First-principles data

Compound & Space group & Case & lab value & Theory & Remark & Result \\
\hline
HfPS & Immm & - & - & r2SCAN & without scattering by electrons; metallic, and in good metals electrons carry most of the heat; the lattice part leaves out scattering by electrons, so may be too high & κ_lat along the a axis at 300 K from the phonon Boltzmann equation in r2SCAN 20.19 W/m-K; b-axis lattice thermal conductivity at 300 K from the Boltzmann transport equation with r2SCAN 20.38 W/m-K; κ_L along c at 300 K (r2SCAN-BTE) 13.35 W/m-K; mean κ_lat at 300 K with no phonon–isotope scattering (r2SCAN phonon BTE) 18.36 W/m-K; highest principal lattice thermal conductivity (LTC) at 300 K from an r2SCAN phonon BTE calculation 20.38 W/m-K \\
spinel ZnMn2O4 & - & start: r²SCAN & - & spin-polarised G0W0@r2SCAN (with PBEsol+U's spin-orbit coupling added) & - & fundamental gap from one-shot GW on top of r2SCAN with SOC included 2.55 eV; CBM spin splitting (G0W0+SOC, r²SCAN starting point) 0.00 eV; onset of unoccupied d states measured from the conduction band bottom (G0W0+SOC, r2SCAN starting point) 0.00 eV \\
KScH2As2O8 & C2/c, monoclinic & - & volume 13.69 Å³/atom (293 K, diffraction) & r2SCAN+rVV10 & - & volume 13.5 A^3/atom \\
1T-FeCl2(0001) surface & P-3m1, trigonal & - & - & r2SCAN+rVV10 & - & surface energy σ 0.12 J/m² \\
rocksalt PaN & - & - & - & Meep, on r2SCAN & - & WGP extinction ratio at 365 nm 10.4 dB; WGP transmittance at 365 nm 77 % \\
HfSiO4 & I41/amd & - & thermal conductivity 13.3 W/(m K) (polycrystal, 97.6% dense, 303 K, laser flash and hot disk) & Boltzmann equation in r2SCAN & - & wave-like tunneling fraction of the lattice thermal conductivity at 300 K from the Boltzmann transport equation with r2SCAN 1.60 %; κ_L,max/κ_L,min (r2SCAN, 300 K) 1.15; lowest directional κ_L at 300 K (r2SCAN) 19.34 W/m-K; mean fractional phonon linewidth ⟨Γ/ω⟩ at T = 300 K from r²SCAN 1.0 %; Tr(κ_L)/3 at 300 K from DFT (r2SCAN) and the Boltzmann transport equation 20.31 W/m-K \\
Ti3Si & P42/n & - & - & PBEsol & - & density 4.50 g/cm^3; signed distance to the hull of all other phases (positive above) 27 meV atom⁻¹; total density of states (TDOS) at E_F 1.10 per eV per atom \\
changchengite (BiIrS) & - & - & - & derived from AMSET without the carriers' screening of phonons (r2SCAN's bands fitted to HSE06's, with spin-orbit coupling), and from the phonons' Boltzmann equation (r2SCAN) & - & p-type zT_max at 600 K with κ_lat extrapolated from 300 K 0.349 \\